First-principles data

Calculations on AgHgSBr [P4/mmm] with r2SCAN+rVV10 yield a ΔH_f of -0.34 eV/atom.
Calculations on CdMnWI7 [C2/m] with r2SCAN+U+rVV10 yield a calculated E_g^dir of 2.69 eV.
Calculations on YNiO3 [Pm-3m] with PBE+U yield a volume per atom of 10.8 Å^3/atom.
Calculations on MgVO3 [C2/m] with r2SCAN yield a net magnetic moment μ of 0.00 μB per atom.
Calculations on Sr(OH)2·2H2O [Fmm2] with r2SCAN+rVV10 yield a ρ of 2.41 g/cm³, a decomposition energy ΔE_d (compound minus competing phases) of 92 meV per atom and an atomization energy per atom of 3.91 eV/atom.
With PBE, we obtain for Dy4Tl3 [R-3] (remark: 4f levels left out) a calculated band gap of 0.00 eV.
With r2SCAN, we obtain for ThIn [I41/amd] a volume per atom of 30.3 Å^3/atom. In experiments on ThIn (Pbcm), the volume is 29.22 Å³/atom (diffraction).
With HSE06, we obtain for Lu9Al7O24 [R-3c] a calculated band gap of 5.77 eV.
With r2SCAN, we obtain for Ba2PtH6 [Cmce] a net magnetic moment μ of 0.00 μB per atom.
Calculations on TiNi2Cd [Fm-3m] with r2SCAN yield a calculated band gap of 0.00 eV.
Calculations on Sb2S3 [Pna21] with r2SCAN+rVV10 yield a ρ of 4.12 g/cm³, a decomposition energy ΔE_d (compound minus competing phases) of 41 meV per atom and an atomization energy per atom of 3.24 eV/atom. In experiments on Sb2S3 (Pnma), the cohesive energy is 3.12 eV per atom (heats of formation). In experiments on Sb2S3 (black, Pnma), the density is 4.6 g/cm³ (298 K).
With HSE06, we obtain for CsYCoSe3 [Cmcm] a calculated band gap of 2.21 eV.
With r2SCAN, we obtain for B2 ScCu a ΔH_f of -0.27 eV/atom.
Calculations on MnPtRh2Se6 [R-3] with r2SCAN+rVV10 yield a ΔH_f of -0.55 eV/atom.
With r2SCAN, we obtain for Mn2FeBe3 [C2/m] a ρ of 5.44 g/cm³, a decomposition energy ΔE_d (compound minus competing phases) of 60 meV per atom, an atomization energy per atom of 3.87 eV/atom and an electronic density of states at the Fermi level N(E_F) of 0.34 per eV per atom.
With HSE06, we obtain for NbOCl3 [P-421m] a calculated band gap of 4.07 eV.